Calculated properties

BaMg2BiAs (space group C2/m); PBEsol; transverse wave speed cT in a polycrystalline solid: 2.301 km s⁻¹; θD from elastic constants: 244.9 K; harmonic average of the effective mass of holes over crystal directions: 0.161 m₀
BAlN2 (space group P3m1); PBEsol; transverse wave speed cT in a polycrystalline solid: 6.571 km s⁻¹; θD from elastic constants: 1078 K
rutile GeO2 (space group P42/mnm), -1.5% biaxial strain in the (001) plane; PBEsol; transverse wave speed cT in a polycrystalline solid: 4.675 km s⁻¹; θD from elastic constants: 739.4 K; vs experimental value: unstrained GeO2 (rutile, P42/mnm): transverse speed of sound = 4.9 km/s (298 K); unstrained GeO2 (tetragonal, P42/mnm): Debye temperature = 870 K
zinc-blende GaSb (space group F-43m), -2% biaxial strain in the (001) plane; PBEsol; transverse wave speed cT in a polycrystalline solid: 2.342 km s⁻¹; θD from elastic constants: 256.1 K; vs experimental value: unstrained GaSb (F-43m): transverse speed of sound = 2.52 km/s, Debye temperature = 265 K (bulk value)
ordered AlAs0.5Sb0.5 (space group P-4m2, #115), biaxially strained by -2% in the (001) plane; PBEsol; transverse wave speed cT in a polycrystalline solid: 2.855 km s⁻¹; θD from elastic constants: 322.6 K
ordered CdTe0.5Se0.5 (space group Cm, #8); PET-OMAD-S (machine-learned potential); transverse wave speed cT in a polycrystalline solid: 1.545 km s⁻¹; θD from elastic constants: 164.7 K
wurtzite InSb (space group P63mc), started as wurtzite; PBEsol; transverse wave speed cT in a polycrystalline solid: 1.881 km s⁻¹; θD from elastic constants: 191.8 K; vs experimental value: InSb (F-43m): transverse speed of sound = 1.91 km/s (293 K), Debye temperature = 203 K
ordered InSb0.5P0.5 (space group P-4m2, #115); PBEsol; transverse wave speed cT in a polycrystalline solid: 2.124 km s⁻¹; θD from elastic constants: 227.8 K
alpha-GeTe (space group R3m, #160), biaxially strained by +0.75% in the (0001) plane; PBEsol; transverse wave speed cT in a polycrystalline solid: 2.224 km s⁻¹; θD from elastic constants: 245.7 K; vs experimental value: unstrained GeTe (R3m): transverse speed of sound = 1.8 km/s (polycrystal, resonant ultrasound spectroscopy), Debye temperature = 166 K (calorimetric, low-temperature limit)
B2AsSb (space group P-4m2, #115), biaxially strained by +3.6% in the (001) plane; PBEsol; transverse wave speed cT in a polycrystalline solid: 4.123 km s⁻¹; θD from elastic constants: 529.4 K
CaMgGe (space group F-43m); PET-OMAD-S (machine-learned potential); transverse wave speed cT in a polycrystalline solid: 2.979 km s⁻¹; θD from elastic constants: 335.8 K
ordered Sc0.5Ga0.5N (space group P3m1, #156), biaxially strained by +1.5% in the (0001) plane; PBEsol; transverse wave speed cT in a polycrystalline solid: 3.499 km s⁻¹; θD from elastic constants: 498.3 K